First-principles data

Compound; Symmetry; System; Functional; Remark; Result; experiment
AuCaGaIn (110); Cmc2_1; 8.3 Å thick layer; r2SCAN meta-GGA; -; "mean distance to the nearest neighbour 2.762 Å; distance between the film's outermost nuclei 7.397 Å; shortest distance between two atoms 2.644 Å"; -
MgO6Zn5; P-4m2; substitutional Ni on the Zn site (Ni_Zn) (site 1 of 3), 1 out of 20; r2SCAN meta-GGA; -; "lattice constant a 3.234 Å; lattice constant c 13.53 Å; mean distance from the doped site to its 4 nearest neighbours 1.974 Å; change in volume per atom -0.066 %"; -
CsNpAgS3; Cmcm; neutral Ag vacancy, 36-atom cell; DFT (PBEsol); -; "mean outward shift of the defect site's first shell of neighbours -0.101 Å; largest shift of a host atom 0.118 Å"; -
CoCu; P3m1; -; DFT (PBEsol); -; "lattice constant a 2.478 Å; lattice constant c 16.32 Å"; -
CdHg4Se3Te2; C2; substitutional Bi on the Se site (Bi_Se) (site 1 of 3), 1 out of 9; r2SCAN+D3(BJ)+SOC; doubtful: it includes the strain energy of another functional's geometry; substitution energy 1.4 eV; -
AlLa2Ni4P3; P-4m2; substitutional Hg on the Al site (Hg_Al), 1 out of 4; r2SCAN+rVV10+SOC; -; substitution energy 1.4 eV; -
HgGa2S2Se2; P1; neutral Ga vacancy (site 1 of 2), 35-atom cell, from the pure elements; r2SCAN meta-GGA; -; formation energy 4.6 eV; -
In3N2P; Imm2; (100) surface, 7.4 Å film; r2SCAN meta-GGA; -; electron affinity 4.4 eV; -
Ba2SrAg; R3m; -; r2SCAN meta-GGA; -; volume 53 Å³ per atom; -
N4Ti4V (001); I4/m; 6.3 Å thick layer; DFT (PBEsol); -; "density of states within about 0.2 eV of the Fermi level 0.582 states/eV per atom; spin polarisation near the Fermi level 10.18 %; largest spin moment on one atom 0.638 μB"; -
BiSb3Y4; Pm-3m; -; AM05; -; calculated gap between filled and empty levels 0.000 eV; -
Rh2Sr (10-10); P6_3/mmc; 9.3 Å thick layer; DFT-LDA; -; density of states within about 0.2 eV of the Fermi level 1.155 states/eV per atom; -
CoFeNiPd; P4mm; -; EAM (force field); -; "shear modulus (Hill average) 54.50 GPa; Young's modulus (Hill average) 147.4 GPa; elastic constant C11 240.6 GPa; elastic constant C12 102.2 GPa; elastic constant C13 155.2 GPa; elastic constant C33 185.7 GPa"; -
Cu2CdGeS3Se; Cm; (010) surface, 7.8 Å film; HSE06 hybrid DFT; -; ionization potential 6.4 eV; -
Fe5Si; P4/mmm; -; HSE06 hybrid DFT; -; "density of states within about 0.2 eV of the Fermi level 0.347 states/eV per atom; spin polarisation near the Fermi level -35.31 %; largest spin moment on one atom 3.034 μB"; -
Al2OS5Si2; Cm; -; DFT-LDA; -; calculated band gap 1.8 eV; -
PtU (001); Cmcm; 7.9 Å thick layer; PBEsol+SOC; -; "density of states within about 0.2 eV of the Fermi level 2.715 states/eV per atom; largest spin moment on one atom 1.498 μB; largest orbital moment on one atom, in size 1.388 μB"; -
C3Lu8N; R-3m; -; HSE06 hybrid DFT; -; volume 20 Å³ per atom; -
CaMo2O8Sr; I-4m2; substitutional Ta on the Mo site (Ta_Mo) (site 1 of 2), 1 out of 8; HSE06 hybrid DFT; -; "calculated widest gap near the Fermi level 4.382 eV; calculated gap between filled and empty levels 0.859 eV; net spin moment of the cell 1 μB; largest spin moment on one atom 0.255 μB"; -
CaIrRuSi2 (100); I-4m2; 6.2 Å thick layer; r2SCAN meta-GGA; -; density of states within about 0.2 eV of the Fermi level 0.571 states/eV per atom; -
NiPt2W; -; (100)-oriented slab, thickness ≈ 10 Å, indexed as {110} in the underlying tetragonal cell, Co substituted for the outermost Ni; HSE06 hybrid DFT; -; work function 5.2 eV; -
Mn4Co3Ni; I4/mmm; (100) surface, 6.0 Å film; DFT (PBEsol); doubtful; spin polarisation near the Fermi level 22.78 %; -
scheelite-type SrMoO4; I41/a; -; DFT-LDA; -; volume 14 Å³ per atom; volume = 14.64 Å³/atom (298 K, diffraction)
Mo9NbTa2; Immm; -; PET-OMAD-S (machine-learned potential); -; bulk modulus 239 GPa; -